Simulation summary

PbSn3Te4 in Pm-3m / r²SCAN+rVV10 / Pb-site Vzz: 0.00 ×10²¹ V/m² / Sn-site Vzz: -0.197 ×10²¹ V/m² / Sn quadrupolar asymmetry parameter ηQ: 0.00
RbK2PtO2 in Pnnm / r2SCAN / calculated VBM–CBM gap: 0.29 eV
NaTaS6 in Cc / r²SCAN shifted to the HSE06 gap / optical absorption edge at 1 μm⁻¹ (direct transitions only): 2.86 eV / calculated optical absorption onset relative to Eg: 0.08 eV / optical absorption edge at 10 μm⁻¹ (direct transitions only): 3.07 eV / direct absorption coefficient at 589 nm: 0.00 per μm / limiting efficiency of a 0.5-micrometre-thick solar cell based on the direct absorption spectrum: 6.0 %
ZnSnP14 in Pnma / HSE06 / calculated VBM–CBM gap: 1.88 eV [experiment: band gap 1.6 eV]
GeF2 in P212121 / GW (G₀W₀@r²SCAN) / calculated smallest direct gap: 7.19 eV / renormalisation factor Z at the valence-band maximum: 0.81 / quasiparticle residue at the bottom of the conduction band: 0.83 / calculated band gap including spin-orbit coupling: 6.82 eV / calculated minimum direct band gap with spin-orbit coupling: 7.16 eV
BaNiHfS3 in P21/m / r2SCAN / Ba 5d contribution to N(EF) in states per eV per Ba atom: 0.071 / Ni 3d contribution to N(EF) in states per eV per Ni atom: 0.37 / Hf 5d contribution to N(EF) in states per eV per Hf atom: 0.20 / S 3p contribution to N(EF) in states per eV per S atom: 0.052
NaSr3RhO6 in R-3c / r2SCAN / formation energy per atom: -2.27 eV/atom
Zr2Zn2InGa in P-6m2 / r2SCAN / avg. Bader charge (Zr): 1.24 e / avg. Bader charge (Zn): -0.49 e / avg. Bader charge (In): -0.72 e / avg. Bader charge (Ga): -0.78 e